DFT-PBEsol predicts that CsKWO<sub>2</sub>F<sub>4</sub> in Cm has a V/N of 18.1 Å³ per atom.
MACE-MPA-0 (machine-learned potential) gives Sr2OS in R-3m a V/N of 22.2 Å³ per atom.
PBEsol+D3(BJ) predicts that HgZn<sub>3</sub>Se<sub>2</sub>Te<sub>2</sub> in Cm has a V/N of 25.8 Å³ per atom.
DFT (LDA) gives Ta2SiB in P63/mmc a V/N of 13.8 Å³ per atom.
DFT-HSE06 predicts that SrCaLi in P4/nmm has a V/N of 42.1 Å³ per atom.
HSE06+D3 predicts that AuBr<sub>3</sub> in P-1 (under an applied pressure of 1.5 GPa) has a V/N of 29.1 Å³ per atom. As measured, AuBr3 (P21/c) at ambient pressure has a volume of 30.66 Å³/atom (diffraction).
DFT-r2SCAN gives Al<sub>6</sub>PAs<sub>5</sub> in C222 a V/N of 22.4 Å³ per atom.
r²SCAN+D3(BJ) gives MgBeZn<sub>2</sub>S<sub>4</sub> in P3m1 a V/N of 18.7 Å³ per atom.
mBEEF predicts that TaRuN in P4/nmm has a V/N of 11.7 Å³ per atom.
DFT-HSE06 predicts that Cu<sub>2</sub>ZnSnSe<sub>3</sub>S in Cm has a V/N of 22.6 Å³ per atom.
DFT-r2SCAN predicts that Pd<sub>5</sub>AgS in P4/mmm has a V/N of 15.5 Å³ per atom.
DFT-HSE06 predicts that In<sub>3</sub>AlSbAs<sub>3</sub> in Pmm2 has a V/N of 28.6 Å³ per atom.